Computed values

PET-OMAD-S (machine-learned potential) gives the (100) surface of Ti2Mo3 (space group C2/m) (19.0 Å film) an E_surf of 2.3 J/m2.
r2SCAN+rVV10 predicts that a neutral missing vanadium atom (Va_V) (next to 4 Pd and 10 V) in tetragonal PdV₇ (space group I4/mmm) (32-site supercell) has an electronic density of states near the Fermi level (within about 0.4 eV) of 1.074 states/eV per atom.
HSE06 predicts that S incorporated on the N sublattice (SN) in rhombohedral Ba₄N₂FBr (space group R3̄m) (sublattice concentration 1/8) has a theoretical max. energy gap near EF of 1.616 eV and a theoretical gap between the highest occupied and lowest unoccupied levels of 0.000 eV.
PET-OMat-S+D3(BJ) (machine-learned potential) gives a sheet of InSbS (space group C2/m) (1 layer) a formation energy of -0.2 eV/atom.
r2SCAN predicts that the (010) surface of monoclinic Cr₂Ag₂SiS₆ (space group C2/m) (15.4 Å thick film) (remark: not the ground state) has an EA of 4.5 eV.
TM predicts that Au incorporated on the Rh sublattice (AuRh) (next to 3 Ge and 8 Zn) in hexagonal Zn₄Rh₂GeSi (space group P6̄m2) (sublattice concentration 1/8) has an electronic density of states near the Fermi level (within about 0.4 eV) of 0.187 states/eV per atom.
r2SCAN predicts that double perovskite IrLa₂NaO₆ has a lattice parameter a of 5.588 Å, a b-axis lattice constant of 5.925 Å and a unit-cell parameter c of 9.693 Å.
In experiments on Al0.4Ga0.6N (alloy, wurtzite, P63mc), the band gap is 4.22 eV (film, 295 K, optical transmission). HSE06 gives Cd incorporated on the Ga sublattice (CdGa) (site 1 of 2) in orthorhombic Al₂Ga₃N₅ (space group Imm2) (sublattice concentration 1/15) a theoretical max. energy gap near EF of 2.773 eV, a theoretical gap between the highest occupied and lowest unoccupied levels of 0.518 eV, a M_tot per cell of 1 μ_B and a highest spin moment of any atom of 0.339 μ_B.